Simulation summary

Task: estimate the WC result for monoclinic Sc5HfN5 (C2/m) (external pressure of 3 GPa).
Answer: average DOS within approximately ±0.4 eV of the Fermi level 0.282 states/eV per atom

Q: What does r2SCAN+D3(BJ) give for C3H6N8O6 (P-1) (at 1 GPa)?
A: The minimum optical phonon frequency ω_min at the Γ point (imaginary modes negative) is 40.70 cm⁻¹.

Q: What does r2SCAN give for tetragonal SrCuO2?
A: The bulk modulus is 124 GPa.

Q: What does PBEsol give for triclinic Pd2TeSeS2 (P1) (biaxial ε∥ = -1%, (001) plane)?
A: The volume per atom is 21 Å³/atom.

Q: What does HSE06 give for monoclinic dibarium trisilicate (C2/m)?
A: The volume per atom is 14 Å³/atom.
When Ba2Si3O8 (P21) is measured, the volume is 15.67 Å³/atom (diffraction).

Task: estimate the mTASK result for rhombohedral tin disulfide (R-3m).
Answer: calculated band-gap energy 2.3 eV
In experiments on SnS2 (P-3m1), the band gap is 2.2 eV (298 K, direct).

Task: estimate the r2SCAN+SOC result for orthorhombic W5Ag3 (Cmm2) (remark: doubtful: it includes the strain energy of another functional's geometry).
Answer: E_f 0.4 eV/atom

Task: estimate the LDA result for orthorhombic Cr4Mn3Ru (Pmmm).
Answer: average DOS within approximately ±0.2 eV of the Fermi level 1.659 states/eV per atom